How well do first-principles methods describe Tl3Al13S21 (Cm)?

### Volume
| source | value | notes |
|---|---|---|
| hybrid DFT (HSE06) | 23.62 Å³/atom | calculated |
| DFT (r2SCAN) | 23.3 Å³/atom | calculated |
| expt. | 22.85 Å³/atom | 295 K, diffraction |